First-principles data

Compound, Space group, System, Functional, Result, measured
dirubidium tungstate, "C2/m, No. 12", -, HSE06 hybrid DFT, calculated smallest direct gap 6.22 eV; calculated band gap including spin-orbit coupling 6.09 eV; density ρ 4.72 g/cm3; decomposition energy (negative if stable) -145 meV/atom, -
Mg3SeS2, P-3m1, temperature: 300, r2SCAN+rVV10, lattice contribution to the c-axis thermal conductivity at 300 K from Boltzmann transport theory at the r2SCAN level 5.69 W/m·K, -
pyrite-type magnesium ditelluride, -, -, "HSE06, on the structure from r2SCAN", HSE06 electronic dielectric constant 8.32, -
thortveitite-type YDS, -, -, Boltzmann equation in r2SCAN, "relative coherence contribution to the lattice thermal conductivity at 300 K (BTE, r2SCAN) 3.52 %; κph anisotropy (most conductive over least conductive direction) at T = 300 K in r2SCAN 1.79; κ_lat along the lowest-conductivity axis (T = 300 K, r²SCAN) 6.03 W/m·K; mean fractional phonon linewidth ⟨Γ/ω⟩ at T = 300 K from r²SCAN 1.7 %; Tr(κL)/3 at 300 K from DFT (r2SCAN) and the Boltzmann transport equation 8.35 W/m·K", "thermal conductivity = 6.5 W/(m K) (polycrystal, 295 K, TDTR on single grains)"
Ag3PtY4, "Im-3m, No. 229", -, "phonons alone in r2SCAN, at 300 K", electron mean free path at 300 K 5.93 nm, -
CrF5Zn, "P-1, No. 2", -, r2SCAN+U, calculated smallest direct gap 3.04 eV, -
NaSb, "P21/c, No. 14", -, r2SCAN meta-GGA, "κ_lat along the a axis at 300 K from the phonon Boltzmann equation in r2SCAN 0.54 W/m·K; lattice thermal conductivity along the b axis at 300 K (BTE, r2SCAN) 1.04 W/m·K; lattice contribution to the c-axis thermal conductivity at 300 K from Boltzmann transport theory at the r2SCAN level 0.54 W/m·K; mean free path above which phonons carry half of the heat at 300 K (Boltzmann transport, r²SCAN) 15.0 nm; direction-averaged phonon thermal conductivity of the isotopically pure crystal at 300 K from the Boltzmann transport equation with r2SCAN 0.72 W/m·K; 4-phonon to total scattering rate ratio for heat-carrying modes (phonon BTE, r2SCAN, 300 K) 8.6 %", -
antiperovskite CInTi3, -, -, r2SCAN meta-GGA, density ρ 5.92 g/cm3; decomposition energy (negative if stable) -10 meV/atom; cohesive energy 5.45 eV atom⁻¹; density of states at the Fermi level 0.63 per eV per atom, -
vanadyl molybdate, "P4/n, No. 85", -, r2SCAN+U+rVV10, G 37 GPa; Young's modulus (Y) 83 GPa, -
GeMg4Si, "R-3m, No. 166", "temperature: 300, bands: hse06, carriers: holes, doping: 19", strained cells' stresses (r2SCAN+rVV10), input longitudinal modulus for the AMSET calculation 125 GPa, -
3R-NbSe2, R3m, -, r2SCAN meta-GGA, "minimum ħω_p over polarizations 1.30 eV; ratio of the two largest principal plasma energies (smaller/larger) 1; integrated solar absorptance A_sol of an optically flat surface 67 %; T_vis (daylight, 10 nm thick film) 51 %; quasi-static Q_LSPR (−ε1/ε2) at 633 nm 0.00; spectral reflectance at 633 nm 30 %", -
GeIn2NiO6, "P21/c, No. 14", -, "r2SCAN+U with the gap of HSE06, with independent particles", imaginary refractive index k of the film at 248 nm 0.31; film refractive index at 248 nm 2.39, -
MnCu, P4/mmm, (100) surface, r2SCAN meta-GGA, specific surface energy 1.77 J/m², -
GdI6K2Tl, "C2, No. 5", -, r2SCAN+rVV10, density ρ 4.35 g/cm3; decomposition energy (negative if stable) 43 meV/atom; cohesive energy 3.16 eV atom⁻¹, -
BiSc2Te, "Pbcm, No. 57", (010) facet, r2SCAN meta-GGA, electron work function 4.13 eV, -
HfAu, P4/mmm, (110) surface, r2SCAN meta-GGA, specific surface energy 1.59 J/m², -
CaNi2Al, Fm-3m, -, r2SCAN meta-GGA, atomic volume 15.1 Å³/atom, -
S6ScY3, "P21/m, No. 11", -, r2SCAN+rVV10, atomic volume 22.0 Å³/atom, -
NdO9Ta3, "P21/m, No. 11", -, r2SCAN+rVV10, density ρ 8.88 g/cm3; decomposition energy (negative if stable) -9 meV/atom, -
InNi2Sc, "Fm-3m, No. 225", -, r2SCAN meta-GGA, density ρ 7.65 g/cm3; decomposition energy (negative if stable) 7 meV/atom; cohesive energy 4.39 eV atom⁻¹; density of states at the Fermi level 0.58 per eV per atom, -
SnTe4Zr, "Cmc21, No. 36", -, Boltzmann equation in r2SCAN+rVV10, mean fractional phonon linewidth ⟨Γ/ω⟩ at T = 300 K from r²SCAN 1.7 %, -
Ni9Re7, "I4/mmm, No. 139", -, r2SCAN meta-GGA, G 113 GPa; Young's modulus (Y) 301 GPa, -
RhSe4V2, "C2/m, No. 12", -, r2SCAN meta-GGA, max. atomic moment 1.82 Bohr magnetons; volume magnetization μ0M 0.00 T; spin polarization ratio at the Fermi energy (absolute value) 0.00 %; energy change from FM to the most stable non-FM ordering -30 meV per magnetic atom, -
In3MgSc5, "P63/mcm, No. 193", (0001) facet, r2SCAN meta-GGA, specific surface energy 1.30 J/m², -